S2 W1 (P6<sub>3</sub>/mmc); PBE+D3(BJ); average volume per atom 17.4 Å³/atom [measured: volume 17.68 Å³/atom (diffraction)]
Nb2WMo2 (R-3m); PET-MAD-S 1.6 (machine-learned potential); average volume per atom 16.7 Å³/atom
B2 C2 La1 (P4/mbm); DFT (PBEsol); average volume per atom 11.3 Å³/atom [measured: volume 11.55 Å³/atom (diffraction)]
CuAgAl2S4 (I-4); DFT (PBE); average volume per atom 20.1 Å³/atom
Hf3Ti2N5 (C2/m); DFT (PBE); average volume per atom 11.0 Å³/atom
Ge3 O8 Si1 (P-4m2); rigid-ion Morse (force field); average volume per atom 19.8 Å³/atom
B20 CoSi (P2<sub>1</sub>3); DFT (PBE); average volume per atom 10.9 Å³/atom
Ag5 Bi1 (R32); PET-OMat-S (machine-learned potential); average volume per atom 20.0 Å³/atom
Cl1 I1 Ni1 (R3m); optB88-vdW; average volume per atom 24.7 Å³/atom
SnGe2SiO8 (P-1); DFT (PBE); average volume per atom 10.2 Å³/atom
Cu2O (Pn-3m); rigid-ion Morse (force field); average volume per atom 13.0 Å³/atom [measured: volume 12.96 Å³/atom (diffraction)]
S1 Se1 Zr1 (P-3m1); rev-vdW-DF2; average volume per atom 23.8 Å³/atom